When Mo substituting for Ru (site 1 of 2) in Ba4LaRu3O12 (R-3m) (1 in 6) is calculated with GGA-PBEsol (remark: not the ground state), the density of states within about 0.4 eV of the Fermi level is 0.416 states/eV per atom, the spin polarisation near the Fermi level is -34.96 %, the net spin moment of the cell is 6.059 μB and the largest spin moment on one atom is 0.960 μB.
When CsCrSe2 (R-3m, rhombohedral) is calculated with r2SCAN+rVV10, the mean electron mass is 0.43 electron masses.
When CeAgAs2 (P4/nmm, tetragonal) is calculated with BEEF-vdW, the density of states within about 0.4 eV of the Fermi level is 1.837 states/eV per atom, the spin polarisation near the Fermi level is 56.08 % and the largest spin moment on one atom is 0.514 μB. Experimentally, CeAgAs2 (orthorhombic HfCuSi2 derivative, Pbcm) has an ordered moment of 1 μB (powder, for Ce, neutron diffraction).
When a LaYBC2(1 0 0) slab (I4mm, tetragonal) (9.4 Å film) is calculated with r2SCAN+SOC (remark: doubtful: the cell's symmetry or starting geometry may have kept it from a lower structure), the surface energy is 1.52 J/m².
When SrRuAlO6 (P312, trigonal) is calculated with r²SCAN, the density of states within about 0.2 eV of the Fermi level is 0.165 states/eV per atom, the spin polarisation near the Fermi level is 98.78 %, the shear modulus (Hill average) is 39.97 GPa, the Young's modulus (Hill average) is 106.0 GPa, the elastic constant C11 is 214.6 GPa and the elastic constant C12 is 114.0 GPa.
When a Ba4PtAg2(1 1 0) slab (C2/m, monoclinic) (13.5 Å film) is calculated with optB88-vdW, the work function is 2.61 eV.
When beryllium substituting for silicon (BeSi) in Zn2SiO4-II (1 in 6) is calculated with GGA-PBEsol, the net spin moment of the cell is 2 μB and the largest spin moment on one atom is 0.309 μB.
We ran HSE on titanium substituting for niobium (TiNb) (next to 2 Au and 12 Nb) in Nb3Au2 (I4/mmm, tetragonal) (1 in 15) and found that its density of states within about 0.4 eV of the Fermi level is 0.520 states/eV per atom.